[rev-vdW-DF2] 1T-CrSe2: calculated band gap = 0.0 eV; vs observed: CrSe2 (1H (trigonal prismatic) monolayer, P63/mmc): band gap 0.75 eV (monolayer, film, nanostructure, scanning tunneling spectroscopy)
[r2SCAN+rVV10] Ga2SbSe (No. 123): density = 6.48 g/cm³, energy above competing phases = 233 meV/atom, cohesive energy = 3.10 eV/atom, states at Fermi level = 0.31 per eV per atom
[r2SCAN+rVV10] In2OSc6 (No. 164): volume = 20 Å³ per atom
[r²SCAN] Al3SiCN3 (P3m1): formation energy = -1.3 eV per atom
[r²SCAN] B2Hf2Ru5Ta (No. 127): formation energy = -0.7 eV per atom
[r2SCAN+rVV10] AlSe6Y3 (No. 36): magnetic moment = 0.0 μB per atom
[HSE] CdSc2Se4 (Fd-3m): calculated least direct gap = 1.35 eV
[r2SCAN with spin-orbit coupling] GaHgSbTe (No. 160): inversion energy by r2SCAN (negative if inverted) = -0.09 eV
[r2SCAN+rVV10] BeS4Zn3 (No. 121): magnetic moment = 0.0 μB per atom
[r2SCAN+U] Fe17O18 (No. 2): magnetic moment = 0.0 μB per atom
[r2SCAN+rVV10] NaPb4Se5 (No. 71): bulk modulus = 48 GPa
[r²SCAN] CuFe3N (No. 221): magnetic moment = 1.6 μB per atom
[r²SCAN] La2Pd3Sn5(101) surface (No. 72) (remark: on (101), with the saddle 0.42 eV below the gas): barrier to splitting gaseous H2S in r2SCAN = 0.00 eV
[r2SCAN+U] clinopyroxene CaGe2MnO6: largest atomic moment = 4.21 μB, magnetisation = 0.00 T, lead of parallel spins over the best other order = -8 meV per magnetic atom; vs observed: ordered moment 4.1 μB (for Mn, 1.4 K)
[r²SCAN] DyMn2SiC (Cmcm) (remark: 4f moments left out): net moment per magnetic atom with spins free to turn = 0.00 μB, magnetisation with spins free to turn = 0.00 T
[r2SCAN+rVV10] MoPt (No. 51): magnetic moment = 0.0 μB per atom